Task: estimate the r²SCAN+rVV10 result for an atomically thin sheet of 4H-gallium(II) selenide (3-layer).
Answer: VBM depth below vacuum 5.56 eV
When GaSe (P-6m2) is measured, the ionisation energy is 5.4 eV (ultraviolet photoemission in ultrahigh vacuum).

Q: What does rev-vdW-DF2 give for the (1 1 0) face of tetragonal BaCuAs (No. 109) (7.8 Å thin film)?
A: The VBM depth below vacuum is 3.60 eV.

Task: estimate the HSE06 result for the (0 1 0) face of monoclinic SnGe5 (No. 11) (film thickness: 8.2 Å, termination: H).
Answer: VBM depth below vacuum 4.72 eV

Task: estimate the HSEsol result for the (1 0 0) face of orthorhombic ordered CdS0.5Te0.5 (No. 31) (6.5 Å thin film).
Answer: VBM depth below vacuum 6.11 eV

Task: estimate the PBEsol result for the (100) surface of CdZnSSe (Pmn21) (6.1 Å film).
Answer: VBM depth below vacuum 5.96 eV

Task: estimate the r²SCAN result for the (1 1 0) face of monoclinic UTi2O6 (No. 12) (10.3 Å thin film).
Answer: VBM depth below vacuum 4.56 eV

Q: What does WC give for the (010) surface of OsBiSe (P21/c) (6.4 Å film)?
A: The VBM depth below vacuum is 4.54 eV.

Task: estimate the r²SCAN+rVV10 result for the (1 0 0) face of orthorhombic Ba3GeO (No. 62) (11.3 Å thin film).
Answer: VBM depth below vacuum 1.87 eV

Task: estimate the r²SCAN-L result for the (1 1 1) face of ceria (cerium dioxide) (6.2 Å thin film).
Answer: VBM depth below vacuum 6.20 eV
In the lab, CeO2 (Fm-3m) shows an ionisation energy of 7.55 eV (film, (111) face, photoelectron spectroscopy).

Q: What does HISS+SOC give for the (11-20) surface of Cd4S3Te (R3m) (6.3 Å film)?
A: The VBM depth below vacuum is 6.25 eV.

Task: estimate the HSE06+D3 result for an atomically thin sheet of rhombohedral Cu2SnCl6 (No. 146) (4-layer) (remark: doubtful).
Answer: VBM depth below vacuum 6.83 eV

Q: What does r²SCAN+D4 give for an atomically thin sheet of At2Br?
A: The VBM depth below vacuum is 6.15 eV.

Task: estimate the TASK result for the (11-20) face of trigonal ordered Cs0.5K0.5CdSb (No. 164) (9.6 Å thin film).
Answer: VBM depth below vacuum 3.62 eV

Task: estimate the LDA result for the (0 0 1) face of monoclinic zinc molybdate (7.3 Å thin film).
Answer: VBM depth below vacuum 7.78 eV

Q: What does HISS+SOC give for the (0 1 0) face of monoclinic Ba7Sb4O (No. 12) (8.5 Å thin film)?
A: The VBM depth below vacuum is 3.24 eV.

Task: estimate the BEEF-vdW result for the (11-20) surface of YAlCO (P63mc) (5.1 Å film).
Answer: VBM depth below vacuum 3.72 eV

Task: estimate the HISS result for the (1 0 0) face of monoclinic ScCuSSe (No. 12) (6.2 Å thin film).
Answer: VBM depth below vacuum 5.53 eV

Q: What does N12 give for the (10-10) surface of Cs2PbCl6 (P-3m1) (12.6 Å film)?
A: The VBM depth below vacuum is 6.36 eV.

Task: estimate the LDA result for the (010) surface of BeZnS2 (Pmc21) (6.3 Å film).
Answer: VBM depth below vacuum 6.30 eV

Task: estimate the r²SCAN result for the (11-20) face of trigonal RbCdIrCl6 (No. 149) (6.5 Å thin film).
Answer: VBM depth below vacuum 6.51 eV

Q: What does HSE06 give for the (010) surface of YInSe3 (P21/m) (14.5 Å film)?
A: The VBM depth below vacuum is 5.98 eV.

Task: estimate the PBEsol result for the (10-10) face of trigonal palladium(II,IV) fluoride (No. 150) (6.3 Å thin film).
Answer: VBM depth below vacuum 8.07 eV

Q: What does r²SCAN give for the (0 1 0) face of orthorhombic Rb2LiVS4 (No. 70) (9.8 Å thin film)?
A: The VBM depth below vacuum is 5.25 eV.

Task: estimate the PBEsol result for the (0 1 0) face of monoclinic ordered GaP0.75Sb0.25 (No. 8) (4.0 Å thin film).
Answer: VBM depth below vacuum 5.35 eV